With LDA, we obtain for B31 NiSi (-2% equibiaxial strain in (010)) (remark: doubtful: the k-mesh, or the interpolation on it, may be too coarse) a near-Fermi-level density of states (DOS, window half-width ≈ 0.2 eV) of 0.230 states/eV per atom. With rigid-ion Morse (force field), we obtain for O$_{7}$Sr$_{3}$TiZr in I4mm, no. 107 a shear modulus (VRH average) of 71.74 GPa, a VRH-averaged elastic modulus E of 182.9 GPa, an elastic stiffness c11 of 279.3 GPa, an elastic stiffness c12 of 64.20 GPa, an elastic stiffness c13 of 73.54 GPa and an elastic stiffness c33 of 238.8 GPa. Calculations on Fe$_{2}$Hg$_{3}$Sn$_{2}$ in Pnma, no. 62 with GGA-PBE yield a volume per atom of 22.9 Å3/atom. Calculations on SZn in P6$_{3}$mc, no. 186 (-0.75% strain applied along the [0001] axis) with Stillinger-Weber (force field) yield a volume per atom of 19.7 Å3/atom. In the lab, unstrained SZn (16-layer polytype, P63mc) shows a volume of 19.78 Å³/atom (diffraction). With PBE+U, we obtain for C$_{5}$EuNd in C2/c, no. 15 a unit-cell edge length a of 15.41 angstrom, a b-axis lattice constant of 7.385 angstrom, a lattice parameter c of 8.156 angstrom and an angle β between the conventional lattice vectors a and c of 114.9 °. Calculations on ordered Ge$_{2.5}$Si$_{0.5}$N$_{4}$ in I$\bar{4}$, no. 82 with GGA-PBEsol yield a calculated E$_{g}$^dir of 1.876 eV. Calculations on Ge$_{3}$NbSi$_{3}$W$_{2}$ in I4mm, no. 107 (ε$_{biax}$ = +2% in the (100) plane, all other strains zero) with r²SCAN yield an average nearest-neighbour interatomic distance of 2.684 angstrom, a shortest W–neighbor distance in the first coordination shell of 2.673 angstrom and a longest W–neighbour distance in the first coordination sphere of 2.826 angstrom. With WC, we obtain for Ge3STe2 in P-3m1 (remark: doubtful: the gap is so narrow that the bands may be inverted) a m$_{e}$* of 0.03 m_e. With GGA-PBEsol, we obtain for ordered Hf$_{0.75}$Zr$_{0.25}$O$_{2}$ in Amm2, no. 38 (-1.6% strain applied along the [010] axis) a longest Zr–neighbour distance in the first coordination sphere of 2.084 angstrom and a strain averaged over the two transverse directions of 0.568 %. Calculations on Al$_{3}$CoCu$_{2}$ in Fmm2, no. 42 (at a pressure of 2.5 GPa) with PW91 yield a near-Fermi-level density of states (DOS, window half-width ≈ 0.2 eV) of 0.479 states/eV per atom. With GGA-PBEsol, we obtain for rock-salt ZrN in Fm-3m a bulk modulus of 272 GPa. Measurements on it find a bulk modulus of 248 GPa. Calculations on SiC in P3m1 (at 2 GPa) with rev-vdW-DF2 yield a dilatation ΔV/V of -2.179 %. With PET-OMAD-S (machine-learned potential), we obtain for Hf$_{4}$N$_{7}$Zr$_{3}$ in R$\bar{3}$m, no. 166 (sheared by +4.5% between the [0001] and [1$\bar{1}$00] axes) an energy difference ΔE with respect to the unstrained lattice of 13.63 meV/atom and a shearing stress of 8.276 GPa. Calculations on HfSSe in P3m1, no. 156 (-1% equibiaxial strain in (0001)) with HSE06@PBE yield a calculated bandgap energy of 1.17 eV. With GGA-PBE, we obtain for Mn7FeNi8 in Fmmm (-0.5% uniaxial strain along [100]) a calculated bandgap energy of 0.00 eV. With PW91, we obtain for GeTi3O8 in Pmmm a ΔE$_{f}$ of -2.76 eV atom⁻¹. Calculations on Nb2O5 in Cmmm with GGA-PBE yield a unit-cell edge length a of 3.849 angstrom, a b-axis lattice constant of 13.17 angstrom, a lattice parameter c of 3.879 angstrom, a volumetric mass density of 4.489 g/cm³, an average nearest-neighbour interatomic distance of 1.942 angstrom and a shortest Nb–X distance (X any atom) of 1.909 angstrom. As measured, Nb2O5 (phase not stated) has a density of 4.7 g/cm³. With GGA-PBE, we obtain for BNbRe in Fmmm, no. 69 a longest Nb–neighbour distance in the first coordination sphere of 3.085 angstrom. With PBE+D3(BJ), we obtain for S$_{4}$SnTe$_{4}$W$_{3}$ in P3m1, no. 156 a ΔE$_{f}$ of -0.36 eV atom⁻¹. With PET-OMat-S (machine-learned potential), we obtain for AuGaSbCl in R3m (at 1.5 GPa) a volume per atom of 24.9 Å3/atom. With PW91, we obtain for stannite Cu$_{2}$HgSiTe$_{4}$ in I$\bar{4}$2m, no. 121 (+0.75% strain applied along the [110] axis) an energy difference ΔE with respect to the unstrained lattice of 0.260 meV/atom and a uniaxial stress (tension positive) of 0.416 GPa. Calculations on Ge$_{13}$Sn in Cm, no. 8 with GFN1-xTB (tight binding) (remark: without LO-TO splitting) yield a maximum zone-center phonon frequency (no LO-TO splitting) of 235 cm-1. With MACE-MPA-0 (machine-learned potential), we obtain for FeNiO$_{6}$Si$_{2}$ in R$\bar{3}$, no. 148 (remark: without LO-TO splitting) a maximum zone-center phonon frequency (no LO-TO splitting) of 998 cm-1. With PBE+D3(BJ), we obtain for ordered SnS$_{0.75}$Se$_{1.25}$ in P3m1, no. 156 (constrained to the Mo$_{4}$S$_{3}$Se$_{5}$ lattice) an average nearest-neighbour interatomic distance of 2.650 angstrom and a Sn-site bond length averaged over the 6 nearest neighbours of 2.722 angstrom. Calculations on Al$_{2}$Cu in I4/mmm, no. 139 with GGA-PBE yield a volume per atom of 14.7 Å3/atom. When Al2Cu (I4/mcm) is measured, the volume is 14.96 Å³/atom (diffraction). With GGA-PBEsol, we obtain for Mn$_{2}$OS in P$\bar{6}$m2, no. 187 (at a pressure of 10 GPa) a net magnetization of 1.15 μ_B/atom. With GGA-PBE, we obtain for ordered Mo$_{0.5}$W$_{0.5}$N in P$\bar{3}$m1, no. 164 (-2.4% strain applied along the [0001] axis) a volume per atom of 10.1 Å3/atom. With MACE-MPA-0 (machine-learned potential), we obtain for a sheet of ordered InSe$_{0.5}$S$_{0.5}$ (+1% in-plane uniaxial strain perpendicular to the shortest lattice vector) a lowest optical-branch frequency at the BZ center (negative for an imaginary mode) of 42.32 cm-1. With GGA-PBE, we obtain for AlPtTa$_{6}$ in Pm$\bar{3}$, no. 200 a ΔE$_{f}$ of -0.28 eV atom⁻¹. Calculations on GeSb2Se2Te2 in Imm2 with r²SCAN yield a unit-cell edge length a of 5.798 angstrom, a b-axis lattice constant of 6.031 angstrom, a lattice parameter c of 12.07 angstrom, a volumetric mass density of 5.740 g/cm³, an average nearest-neighbour interatomic distance of 2.689 angstrom and a shortest Se–neighbor distance in the first coordination shell of 2.417 angstrom. With GGA-PBE, we obtain for sederholmite (NiSe) (+1% equibiaxial strain in (0001)) a volume per atom of 15.7 Å3/atom. In the lab, unstrained NiSe (P63/mmc) shows a volume of 15.55 Å³/atom (diffraction). Calculations on Fe2PtNi5 in Pmmm (-1% biaxial strain in the (001) plane) with EAM (force field) yield a volume per atom of 11.2 Å3/atom.